First-principles data

formula & space group & case & experiment & theory & result \\
\hline
Nb2CN & R-3m & - & - & DFT (PBEsol) & lattice constant a 3.121 Å; lattice constant c 61.23 Å; density 8.175 g/cm³; mean distance to the nearest neighbour 2.195 Å; shortest distance from C to its first shell of neighbours 2.191 Å; longest distance from C to its first shell of neighbours 2.225 Å \\
monoclinic MnIrSr$_2$O$_6$ & P2$_1$/c, monoclinic & - & - & PBE+U & lattice constant a 5.689 Å; lattice constant b 5.724 Å; lattice constant c 9.827 Å; β of the conventional cell 125.2 ° \\
Co3Pt & Pm-3m & at 10 GPa & Co3Pt (Pm-3m) at ambient pressure: a = 3.664 Å & DFT (PBEsol) & lattice constant a 3.559 Å; density 13.70 g/cm³; mean distance to the nearest neighbour 2.517 Å; shortest distance from Pt to its first shell of neighbours 2.517 Å; longest distance from Pt to its first shell of neighbours 2.517 Å; change in volume -3.723 % \\
Gd2Fe12Si7 & P-6 & - & - & PBE+U & lattice constant a 9.180 Å; lattice constant c 3.741 Å \\
magnesite (MgCO$_3$) & R$\bar{3}$c, rhombohedral & +3% biaxial strain in the (11-20) plane & unstrained MgCO3 (G0_1 type, R-3c): a = 4.6, c = 14.91 Å; unstrained MgCO3 (magnesite, R-3c): density = 3 g/cm³ (288 to 293 K) & DFT (PBE) & lattice constant a 4.774 Å; lattice constant c 15.63 Å; density 2.786 g/cm³; mean distance to the nearest neighbour 1.465 Å; shortest distance from Mg to its first shell of neighbours 2.124 Å; longest distance from Mg to its first shell of neighbours 2.207 Å \\
orthorhombic Ni$_2$CoSi$_6$ & Immm, orthorhombic & +1% uniaxial strain along [100] & - & DFT (PBEsol) & lattice constant a 3.817 Å; lattice constant b 5.316 Å; lattice constant c 11.32 Å; density 4.983 g/cm³; mean distance to the nearest neighbour 2.303 Å; shortest distance from Si to its first shell of neighbours 2.294 Å \\
orthorhombic SnSi$_2$O$_6$ & C222, orthorhombic & +3% uniaxial strain along [010] & - & DFT (PBEsol) & lattice constant a 5.203 Å; lattice constant b 9.821 Å; lattice constant c 5.768 Å; density 3.052 g/cm³; mean distance to the nearest neighbour 1.654 Å; shortest distance from O to its first shell of neighbours 1.615 Å \\
Ba2RuTaO6 & P4/mmm & +2.4% biaxial strain in the (001) plane & - & DFT (PBEsol) & lattice constant a 4.152 Å; lattice constant c 7.955 Å; density 7.903 g/cm³; mean distance to the nearest neighbour 2.171 Å; shortest distance from O to its first shell of neighbours 1.943 Å; longest distance from O to its first shell of neighbours 2.076 Å \\
monoclinic Nb$_4$AsP$_3$ & C2, monoclinic & +3% uniaxial strain along [010] & - & DFT (PBEsol) & lattice constant a 4.701 Å; lattice constant b 11.70 Å; lattice constant c 4.701 Å; density 6.931 g/cm³; mean distance to the nearest neighbour 2.535 Å; shortest distance from Nb to its first shell of neighbours 2.523 Å \\
Au2AgIn2 & P3m1 & +1.5% biaxial strain in the (0001) plane & - & PBE+D3(BJ) & lattice constant a 3.091 Å; lattice constant c 24.77 Å; density 11.85 g/cm³; mean distance to the nearest neighbour 2.943 Å; shortest distance from Au to its first shell of neighbours 2.850 Å; longest distance from Au to its first shell of neighbours 3.091 Å \\
orthorhombic MoSnO$_5$ & Amm2, orthorhombic & at 10 GPa & - & DFT (PBEsol) & lattice constant a 3.746 Å; lattice constant b 3.727 Å; lattice constant c 13.22 Å; density 5.301 g/cm³; mean distance to the nearest neighbour 1.867 Å; shortest distance from Sn to its first shell of neighbours 1.911 Å \\
tetragonal AlYO$_3$ & I4/mcm, tetragonal & - & AlYO3 (Pnma): density = 5.37 g/cm³ (298 K, Ce-activated) & DFT (PBE) & lattice constant a 5.242 Å; lattice constant c 7.466 Å; density 5.305 g/cm³; mean distance to the nearest neighbour 1.977 Å \\